Calculated properties

compound & space group & system & method & calculated band gap [eV] & expt. \\
\hline
PbS & P6$_{3}$/mmc & - & PBE & 0.00 & PbS (phase not stated): band gap = 0.4 eV (298 K, depends on assumed effective masses, p-n junction measurements) \\
C54 TiSi$_{2}$ & - & -2% biaxial strain in the (001) plane & PBEsol & 0.00 & unstrained TiSi2 (Fddd): band gap = 0 eV (a metal, no gap) \\
KZnAs & P6$_{3}$/mmc & +1% uniaxial strain along [0001] & PBEsol & 0.36 & - \\
NaAg$_{2}$Sb & Fm$\bar{3}$m & - & r2SCAN & 0.00 & - \\
SnO$_{2}$ & P$\bar{3}$m1 & - & GW (G₀W₀@PBE) & 3.21 & SnO2 (P42/mnm): band gap = 3.6 eV (n-type) \\
ordered W$_{0.5}$Mo$_{2.5}$Pt & P$\bar{4}$m2 & - & r2SCAN+rVV10 & 0.00 & - \\
B2 AlPt & Pm$\bar{3}$m & - & PBE & 0.00 & AlPt (P213): band gap = 0 eV (a metal, no gap) \\
sinoite (Si$_{2}$N$_{2}$O) & - & - & GW (G₀W₀@PBE) & 7.07 & - \\